crystal & space group & system & functional & remark & result & observed \\
\hline
GaB$_3$N$_2$P$_2$ & Imm2 & - & PBE+D3(BJ) & - & volume 14.2 Å³ per atom & - \\
CdHfSi2O7 & C2 & - & PBE0 & - & calculated smallest direct gap 6.231 eV & - \\
layered lithium nickel oxide & R-3m & (0001) in-plane biaxial strain of +1.5% & revPBE & doubtful: the average over energy may be far from the value at the Fermi level itself, and can even change the other way & density of states within about 0.2 eV of the Fermi level 0.603 states/eV per atom & - \\
SnGe$_2$Si$_3$N$_8$ & Pm & under uniaxial strain of +2% in the [001] direction, other dimensions fixed & PBE & without LO-TO splitting & highest zone-center phonon frequency 996 cm⁻¹ & - \\
LaYC$_2$I$_2$ & Cm & - & vdW-DF-cx & - & density of states within about 0.2 eV of the Fermi level 0.295 states/eV per atom & - \\
RuCo3NiSi10 & Imm2 & - & WC & - & calculated band gap 0.00 eV & - \\
Ge4SSe3 & Pm & - & rev-vdW-DF2 & - & volume 22.9 Å³ per atom & - \\
GeSi3O8 & C2 & -0.8% biaxial strain in the (001) plane & LAK & - & calculated band gap 5.67 eV & - \\
Fe$_3$Pt$_2$Ni$_5$ & C2/m & ε$_{biax}$ = +4.5% in the (001) plane, all other strains zero & LDA & - & net magnetic moment 1.25 μB per atom & - \\
AuVO$_2$ & R-3m & - & PBE & - & net magnetic moment 0.27 μB per atom & - \\
Cs$_2$O$_6$IBr & Cm & (001) in-plane biaxial strain of -3% & GW (G0W0@PBE) & - & calculated band gap 4.85 eV & - \\
moncheite (platinum ditelluride) & - & - & r2SCAN+rVV10 & doubtful: it includes the strain energy of another functional's geometry & formation energy -0.43 eV per atom & formation enthalpy = -81 kJ/mol (powder, 298.15 K, calorimetry) \\
Mg$_4$As$_2$Te & P-6m2 & - & PET-OMat-S (machine-learned potential) & - & bulk modulus 36 GPa & - \\
Mo$_2$SSe$_3$ & P-6m2 & (0001) in-plane biaxial strain of +1.5% & PET-MAD-S 1.6+D3(BJ) (machine-learned potential) & - & volume 20.4 Å³ per atom & - \\
half-Heusler LuPdBi & - & - & PET-OMat-S (machine-learned potential) & - & volume 24.6 Å³ per atom & - \\
Ga$_3$AlN$_4$ & P3m1 & - & r2SCAN+rVV10 & - & mean electron effective mass 0.22 electron masses & - \\